First-principles data

Task: estimate the DFT-r2SCAN result for Pt₃Al₄ [R-3m].
Answer: density of states within about 0.2 eV of the Fermi level 0.350 states/eV per atom

Q: What does AM05 give for Ca₂CN₂H₂ [P-3m1] (on the lattice of Sr2CN2H2)?
A: The elastic constant C13 is 12.29 GPa, the elastic constant C33 is 60.46 GPa, the elastic constant C44 is 19.84 GPa, the Poisson's ratio (Hill average) is 0.181, the longitudinal speed of sound in a polycrystal is 5.361 km/s and the transverse speed of sound in a polycrystal is 3.345 km/s.

Q: What does DFT-PBEsol give for FeTl₅Cd [Ama2]?
A: The volume is 24.5 Å³/atom.

Task: estimate the SevenNet-l3i5 (machine-learned potential) result for EuGe2-type barium disilicide.
Answer: volume 25.9 Å³/atom
In experiments on it, the volume is 25.20 Å³/atom (diffraction).

Task: estimate the r2SCAN+D3(BJ) result for Zn₂SnGeS₆ [R3].
Answer: energy of formation -0.57 eV/atom

Q: What does DFT-PBEsol give for Cu₂Ge [Fm-3m]?
A: The density of states within about 0.2 eV of the Fermi level is 0.376 states/eV per atom and the mean Fermi velocity is 10.52 10⁵ m/s.

Task: estimate the HSEsol result for Pt₃SeS₃Te₂ [P3m1].
Answer: calculated band gap 0.00 eV

Task: estimate the ωB97X result for SrVF6 [R-3m].
Answer: net moment 0.12 μB/atom